Computed values

Within LC-ωPBE, W2BiSmO9 (Pnma, no. 62) (with r2SCAN cell and atomic positions) (remark: 4f levels left out) is found to have a computed least direct gap of 9.67 eV. trichromium silicide (Pm-3n, no. 223) was studied in HSE06 hybrid DFT, where its bulk modulus equals 97 GPa. chalcopyrite silver gallium sulfide was studied in r2SCAN+D3, where its elastic constant C33 equals 80.8 GPa, its elastic constant C44 equals 21.0 GPa and its elastic constant C66 equals 33.0 GPa. Measurements on it find a C33 of 75.8 GPa (tetragonal, single crystal, 298 K), a C44 of 24.1 GPa (chalcopyrite, Brillouin scattering) and a C66 of 30.8 GPa (tetragonal, single crystal, 298 K). Within DD-r2SCANH with spin-orbit coupling, zirconium triselenide (P21/m, no. 11) (after r2SCAN+rVV10 structural relaxation) is found to have a computed band gap of 1.07 eV. In the lab, it shows an optical gap of 1.25 eV (ZrSe3 type). Within r2SCAN-L, BaCuSF (P4/nmm) is found to have a lattice constant a of 4.100 Å and a lattice constant c of 9.046 Å. In the lab, BaCuSF (P4/nmm) shows a = 4.123, c = 9.033 Å. Li2GeO3 (Cmc21) was studied in rev-vdW-DF2, where its isotropic shear modulus equals 42.2 GPa, its isotropic Young's modulus equals 106 GPa, its isotropic Poisson's ratio equals 0.254, its elastic constant C11 equals 128 GPa, its elastic constant C12 equals 45.1 GPa and its elastic constant C13 equals 45.8 GPa. Be4Si2O7(OH)2 (Cmc21) was studied in B3LYP, where its bulk modulus equals 86 GPa. Experimentally, it has a bulk modulus of 70 GPa (bertrandite, single crystal, isothermal, static compression). LaV2Al20 (Fd-3m) was studied in DFT-LDA, where its longitudinal speed of sound equals 7.28 km/s, its transverse speed of sound equals 4.32 km/s and its Debye temperature equals 563 K. In experiments on it, the Debye temperature is 525 K (CeCr2Al20-type cubic, ceramic, calorimetric, heat capacity). molybdenum tribromide (Pmmn, no. 59) was studied in vdW-DF2, where its volume equals 31.8 Å³/atom. Experiment gives it a volume of 28.53 Å³/atom (diffraction). ZnEu2Ge2OS6 (P-421m, no. 113) was studied in HSE06+D3, where its formation energy equals -1.43 eV/atom. NiGd (Cmcm, no. 63) was studied in revPBE+D3, where its formation energy equals -0.39 eV/atom. Experimentally, NiGd (Cmcm) has a formation enthalpy of -60 kJ/mol (298 K, high temperature calorimetry). Within r2SCAN0, RbPSe6 (Pca21, no. 29) is found to have a computed least direct gap of 3.68 eV. Within HSE06 hybrid DFT, rock-salt ScN (Fm-3m) is found to have a volume of 11.3 Å³/atom. When it is measured, the volume is 10.94 Å³/atom (diffraction). Within B3LYP, Mg3SrSiN4 (I41/a, no. 88) is found to have a lattice constant a of 11.592 Å and a lattice constant c of 13.561 Å. In the lab, it shows a = 11.495, c = 13.512 Å (293 K, diffraction). Within optB86b-vdW, CaZn2 (Imma) is found to have a bulk modulus of 49 GPa. Within r2SCANh, alpha-silver gallium oxide (R-3m, no. 166) is found to have an isotropic shear modulus of 48.5 GPa, an isotropic Young's modulus of 132 GPa, an isotropic Poisson's ratio of 0.366, an elastic constant C11 of 267 GPa, an elastic constant C12 of 97.2 GPa and an elastic constant C13 of 81.5 GPa. Within r2SCAN+D4, thorium oxyselenide (P4/nmm, no. 129) is found to have a volume of 19.1 Å³/atom. As measured, it has a volume of 19.10 Å³/atom (diffraction). rock-salt thorium mononitride was studied in HSE06 hybrid DFT, where its lattice constant a equals 5.144 Å. Measurements on it find a = 5.16 Å. dysprosium orthoferrite (Pnma, no. 62) (at the r2SCAN-D3 optimized geometry) was studied in HSE06 hybrid DFT (remark: on the structure from r²SCAN+D3), where its electronic permittivity equals 4.99. spinel zinc ferrite was studied in DFT (PBE), where its lattice constant a equals 8.493 Å. In the lab, ZnFe2O4 (Fd-3m) shows a = 8.441 Å (spinel, synthetic). Within optB88-vdW, terbium iron garnet (Tb3Fe5O12) is found to have a bulk modulus of 157 GPa. K3YF6 (P21/c) was studied in DFT-LDA (remark: the highest polar mode's), where its TO phonon at Γ equals 430 cm⁻¹. GaMnNi2 (Fm-3m, no. 225) was studied in DFT-LDA, where its volume equals 11.2 Å³/atom. zinc-blende copper(I) chloride (F-43m, no. 216) was studied in HSE06 hybrid DFT, where its lattice constant a equals 5.447 Å. As measured, it has a = 5.406 Å (γ, cubic, 298 K).